Compound & Symmetry & Case & Method & Remark & Result & lab value \\
\hline
monoclinic KO3Cl & P21/m & - & DFT (PBEsol) & - & lowest optical phonon at the zone centre (negative if imaginary) 52.81 cm⁻¹; mean electronic relative permittivity 2.314; long-wavelength refractive index (mean over directions) 1.521 & refractive index = 1.409 (monoclinic, at 589 nm, lower of two listed indices) \\
Mg2In2O5 & P63/mmc & - & DFT (PBE) & - & lattice constant a 3.479 Å; lattice constant c 22.88 Å; density 4.962 g/cm³; mean distance to the nearest neighbour 2.040 Å & - \\
BNbSi$_2$ & R3m & +3% equibiaxial strain in (0001) & optB88-vdW & - & density of states within about 0.2 eV of the Fermi level 0.526 states/eV per atom; mean Fermi velocity 4.594 10⁵ m/s & - \\
beta-quartz O$_2$Si & - & +1% axial strain in the [0001] direction & non-SCC DFTB (tight binding) & - & energy relative to the unstrained cell 0.399 meV/atom; uniaxial stress, positive in tension 0.994 GPa & - \\
ScLuAl2O6 & Pmma & at 6 GPa & DFT (PBEsol) & - & theoretical smallest direct gap 3.726 eV & - \\
BaPbZrNbO6 & P42/mmc & - & DFT (PBE) & doubtful: it includes the strain energy of another functional's geometry & formation energy -2.60 eV/atom & - \\
antifluorite Mg$_2$Pb & - & - & SevenNet-0 (machine-learned potential) & - & bulk modulus 32 GPa & bulk modulus = 38.6 GPa (Voigt average from measured stiffnesses) \\
zincblende HgSe & F$\bar{4}$3m & +1.2% equibiaxial strain in (111) & r2SCAN meta-GGA & - & lattice constant a 6.211 Å; density 7.754 g/cm³; mean distance to the nearest neighbour 2.686 Å; shortest distance from Hg to its first shell of neighbours 2.686 Å; longest distance from Hg to its first shell of neighbours 2.691 Å; strain normal to the (111) plane -1.104 % & unstrained HgSe (zincblende, F-43m): a = 6.084 Å (298 K), density = 8.27 g/cm³ \\
AuNiCd2Pb2 & F222 & - & AM05 & - & bulk modulus 77 GPa & - \\
ordered LiI$_{0.5}$Br$_{0.5}$ & P4/mmm & - & r2SCAN meta-GGA & doubtful & hole mass (harmonic mean over directions) 0.937 m_e & - \\
ScFePd & Imma & - & DFT (PBE) & - & theoretical band gap 0.00 eV & - \\
simple cubic Bi & - & - & TPSS & - & volume 34.5 Å³/atom & Bi (R-3m): volume = 35.39 Å³/atom (diffraction) \\
ordered W$_{0.5}$Mo$_{0.5}$Si$_2$ & C2/m & - & DFT-LDA & - & shortest distance from Mo to its first shell of neighbours 2.589 Å; longest distance from Mo to its first shell of neighbours 2.606 Å & - \\
CuPt-ordered InAlP2 & R3m & +1.5% uniaxial strain along [11-20] & rev-vdW-DF2 & - & energy relative to the unstrained cell 1.600 meV/atom; uniaxial stress, positive in tension 1.452 GPa & - \\
ordered Mg$_{0.8}$Zn$_{0.2}$O & I4/m & +2% equibiaxial strain in (001) & DFT (PBEsol) & - & strain normal to the (001) plane -1.367 % & - \\
In2B3N5 & Fmm2 & at 0.5 GPa & vdW-DF-cx & doubtful & hole mass (harmonic mean over directions) 1.062 m_e & - \\
In$_2$O$_4$Zn & Pnma & at 1.5 GPa & DFT (PBEsol) & - & volume 12.7 Å³/atom & - \\
FeCo2Ni4Au & Pmm2 & - & DFT (PBE) & doubtful: it includes the strain energy of another functional's geometry & formation energy 0.06 eV/atom & - \\
Ga$_3$O$_6$Sc & R3 & - & SevenNet-l3i5 (machine-learned potential) & - & shear modulus (Hill average) 73.38 GPa; Young's modulus (Hill average) 194.1 GPa; elastic constant C11 314.9 GPa; elastic constant C12 156.6 GPa; elastic constant C13 110.3 GPa; elastic constant C33 272.4 GPa & - \\
BaO$_3$Sr$_2$ & P$\bar{3}$m1 & 17% unlike-species pairs, P$\bar{3}$m1 ordering & DFT (PBEsol) & - & energy relative to the P-3m1 order with 33% unlike pairs 0.609 meV/atom & - \\
Cd2AgIn & F-43m & - & r2SCAN meta-GGA & - & theoretical band gap 0.00 eV & - \\
ordered AlAs$_{0.5}$Sb$_{0.5}$ & R3m & -3% axial strain in the [0001] direction & DFT (PBEsol) & without LO-TO splitting & highest zone-center phonon frequency 367 cm-1 & - \\
CPbSiSn & Pmm2 & - & MS2 & - & density of states within about 0.2 eV of the Fermi level 0.262 states/eV per atom; mean Fermi velocity 8.606 10⁵ m/s & - \\
Br$_4$Ge & P$\bar{4}$3m & +4.5% equibiaxial strain in (001), other strain components zero & rev-vdW-DF2 & - & theoretical band gap 2.11 eV & - \\